Computed values

MgCu7S5Se3 (space group P3m1), +1.5% biaxial strain in the (0001) plane, other dimensions held / DFT (r2SCAN) / mean distance to the closest neighbouring atom 2.293 angstrom / shortest Se–neighbor distance in the first coordination shell 2.371 angstrom / largest Se–ligand distance in the first coordination shell 2.497 angstrom
strontium calcium hafnium antimonide SrCa3Hf4Sb8 (space group R-3m, No. 166), at 2 gigapascals / DFT (r2SCAN) / relative volume change -3.146 %
B5Ga3N6Sb2 (space group Pm, No. 6), lattice parameters set to Al3B5N6Sb2 values / DFT (LDA) (remark: doubtful: a control may not isolate what it is meant to, or may not be quite as described) / average DOS within approximately ±0.4 eV of the Fermi level 0.131 states/eV per atom
K3Mg2F7 (space group I4/mmm), -3% biaxial strain in the (001) plane / hybrid DFT (HSE06) / calculated minimum direct energy gap 9.499 eV
titanium platinum sulfide TiPtS4 (space group P2/m, No. 10) / r2SCAN+D3(BJ) / harmonic average of the effective mass of holes over crystal directions 0.585 m_0
lanthanum lutetium aluminum oxide LaLuAl2O6 (space group P-3m1, No. 164), at 20 gigapascals / DD-RSH-CAM / calculated band gap Eg 7.01 eV
copper iron sulfide CuFeS2 (space group I-4, No. 82), under uniaxial strain of +3% in the [001] direction / hybrid DFT (HSE06) / maximum atom-resolved spin moment 3.615 μ_B; vs experiment: unstrained CuFeS2 (chalcopyrite, tetragonal, I-42d): ordered moment = 3.57 μB (for Fe, 4.2 K, powder neutron diffraction)
Br2Cl4K2Te (space group I4/mmm, No. 139) / DFT (PBEsol) / volume per atom 30.1 Å³/atom
Sb2Se2SnTe2 (space group I-4m2, No. 119) / DFT (PBEsol) / volume per atom 29.2 Å³/atom
LiNbIrAl intermetallic (space group P4222, No. 93) / DFT (LDA) / average DOS within approximately ±0.4 eV of the Fermi level 0.523 states/eV per atom
Li3NbS2Se2 (space group Cc, No. 9), Cc ordering, 53% unlike pairs / DFT (r2SCAN) / volume per atom 29.0 Å³/atom
indium telluride InTe (space group Pm-3m, No. 221), at 3 gigapascals / DFT (LDA) / volume per atom 25.3 Å³/atom; vs experiment: InTe (Fm-3m) at ambient pressure: volume = 29.22 Å³/atom (diffraction)
Fe6InGaB (space group P-6), spins ferromagnetic / DFT (r2SCAN) / enthalpy of formation -0.02 eV atom⁻¹
SrMgPd2Cd intermetallic (space group I-4m2, No. 119) / hybrid DFT (HSE06) / average DOS within approximately ±0.2 eV of the Fermi level 0.322 states/eV per atom
Ba2Y2O4IBr (space group P4mm), on the lattice of Sr2Y2O4IBr / MN12-SX / calculated minimum direct energy gap 3.837 eV
DyCu2Sn2 (space group I4/mmm) / DFT (PBEsol) / volume per atom 20.2 Å³/atom
Ir7Co intermetallic (space group I4/mmm, No. 139) / hybrid DFT (HSE06) / calculated band gap Eg 0.00 eV
silver fluoride AgF2 (space group Cmce, No. 64) / DFT (r2SCAN) / average DOS within approximately ±0.2 eV of the Fermi level 0.551 states/eV per atom
RuPd3 intermetallic (space group Pm-3m, No. 221) / MACE-MPA-0 (machine-learned potential) / arithmetic mean of the Voigt and Reuss shear moduli 75.78 GPa / isotropic Young's modulus in the Voigt–Reuss–Hill (VRH) scheme 199.7 GPa / elastic constant C11 239.5 GPa / elastic constant C12 154.1 GPa / elastic constant C44 111.3 GPa / Hill-averaged Poisson ratio 0.318
AgC2KN2 (space group R-3m, No. 166) / DFT (PBEsol) / harmonic average of the effective mass of holes over crystal directions 2.728 m_0 / elastic constant C11 11.22 GPa / elastic constant C12 5.54 GPa / elastic constant C13 15.46 GPa / elastic constant C33 69.18 GPa
Hf5RhIr4 intermetallic (space group P4/mmm, No. 123) / DFT (r2SCAN) / mass per unit volume 17.07 g/cm³ / mean distance to the closest neighbouring atom 2.826 angstrom / a 3.088 angstrom / c 18.00 angstrom / mean distance d_avg of the 8 nearest atoms from the Ir site 2.833 angstrom
lutetium tantalum oxide LuTaO4 (space group I41/amd, No. 141) / MACE-MPA-0+D3(BJ) (machine-learned potential) (remark: without LO-TO splitting) / maximum zone-center phonon frequency (no LO-TO splitting) 914 cm⁻¹
phi-AgIn2, under uniaxial strain of +1.5% in the [110] direction / DFT (r2SCAN) (remark: doubtful: the k-mesh, or the interpolation on it, may be too coarse) / a 6.870 angstrom / c 5.715 angstrom / average lateral strain -0.681 %; vs experiment: unstrained AgIn2 (CuAl2 type, I4/mcm): a = 6.883, c = 5.615 Å
As2B3InN2 (space group Pmm2, No. 25) / r2SCAN+D3(BJ) (remark: doubtful) / harmonic average of the effective mass of holes over crystal directions 0.392 m_0